First-principles data

the RPA on the bulk modulus (on r2SCAN's orbitals) predicts that Zr$_2$N (space group P4$_2$/mnm) has a random phase approximation (RPA) bulk modulus B of 189 GPa.
the RPA on the bulk modulus (on r2SCAN's orbitals) gives orthorhombic calcium gold nitride Ca2AuN (space group Cmcm, #63) a random phase approximation (RPA) bulk modulus B of 65 GPa.
the RPA on the bulk modulus (on r2SCAN's orbitals) gives Ag$_2$HgSiSe$_4$ (space group I-42m) a random phase approximation (RPA) bulk modulus B of 57.8 GPa.
the RPA on the bulk modulus (on r2SCAN's orbitals) gives Ba$_2$O(SO$_4$) (space group C2/m) a random phase approximation (RPA) bulk modulus B of 38.6 GPa.
the RPA on the bulk modulus (on r2SCAN's orbitals) gives TiPd$_6$Cu (space group P4/mmm) a random phase approximation (RPA) bulk modulus B of 192 GPa.
the RPA on the bulk modulus (on r2SCAN's orbitals) gives AlHf$_3$N$_2$ (space group P6$_3$/mmc) a random phase approximation (RPA) bulk modulus B of 194 GPa.
the RPA on the bulk modulus (on r2SCAN's orbitals) gives CaCd$_2$Al (space group Cmcm) a random phase approximation (RPA) bulk modulus B of 52.6 GPa.
the RPA on the bulk modulus (on r2SCAN's orbitals) gives Sr$_4$Hf$_3$O$_{10}$ (space group I4/mmm) a random phase approximation (RPA) bulk modulus B of 160.4 GPa.
the RPA on the bulk modulus (on r2SCAN's orbitals) gives CdSnP$_2$ chalcopyrite a random phase approximation (RPA) bulk modulus B of 69.3 GPa.
the RPA on the bulk modulus (on r2SCAN's orbitals) gives Ta2BC (space group Cmcm) a random phase approximation (RPA) bulk modulus B of 301 GPa.
the RPA on the bulk modulus (on r2SCAN's orbitals) gives YIn$_3$N$_4$ (space group Cm) a random phase approximation (RPA) bulk modulus B of 130.9 GPa.
the RPA on the bulk modulus (on r2SCAN's orbitals) predicts that CsCl-type AuZn has a random phase approximation (RPA) bulk modulus B of 128.5 GPa. In experiments on AuZn (Pm-3m), the bulk modulus is 138.4 GPa (single crystal, from measured elastic constants).
the RPA on the bulk modulus (on r2SCAN's orbitals) predicts that TaPt$_8$ (space group I4/mmm) has a random phase approximation (RPA) bulk modulus B of 281 GPa.
the RPA on the bulk modulus (on PBEsol's orbitals) gives Na$_2$Zn$_2$O$_3$ (space group P4$_3$2$_1$2) a random phase approximation (RPA) bulk modulus B of 87.5 GPa.
the RPA on the bulk modulus (on r2SCAN's orbitals) predicts that In5As3S3 (space group Cm) has a random phase approximation (RPA) bulk modulus B of 39.1 GPa.
the RPA on the bulk modulus (on r2SCAN's orbitals) gives Li8Bi2Te (space group I4/mmm) a random phase approximation (RPA) bulk modulus B of 31 GPa.
the RPA on the bulk modulus (on r2SCAN's orbitals) gives Ni$_2$PdP (space group I-4) a random phase approximation (RPA) bulk modulus B of 201 GPa.
the RPA on the bulk modulus (on r2SCAN's orbitals) gives orthorhombic BaF$_2$ (space group Pnma) a random phase approximation (RPA) bulk modulus B of 58.5 GPa. Measurements on it find a bulk modulus of 79 GPa (PbCl2 type).
the RPA on the bulk modulus (on r2SCAN's orbitals) gives beta-V2N (space group P-31m) a random phase approximation (RPA) bulk modulus B of 258 GPa.
the RPA on the bulk modulus (on r2SCAN's orbitals) gives Li$_4$BaSb$_2$ (space group R-3m) a random phase approximation (RPA) bulk modulus B of 32 GPa.
the RPA on the bulk modulus (on r2SCAN's orbitals) predicts that ZrNb$_3$C$_4$ (space group R-3m) has a random phase approximation (RPA) bulk modulus B of 294 GPa.
the RPA on the bulk modulus (on r2SCAN's orbitals) predicts that SrCd$_2$As$_2$ (space group P-3m1) has a random phase approximation (RPA) bulk modulus B of 56.9 GPa.
the RPA on the bulk modulus (on r2SCAN's orbitals) predicts that AgCu$_2$PSe$_4$ (space group I-42m) has a random phase approximation (RPA) bulk modulus B of 71 GPa.
the RPA on the bulk modulus (on r2SCAN's orbitals) predicts that RhCu3H (space group Imma) has a random phase approximation (RPA) bulk modulus B of 161 GPa.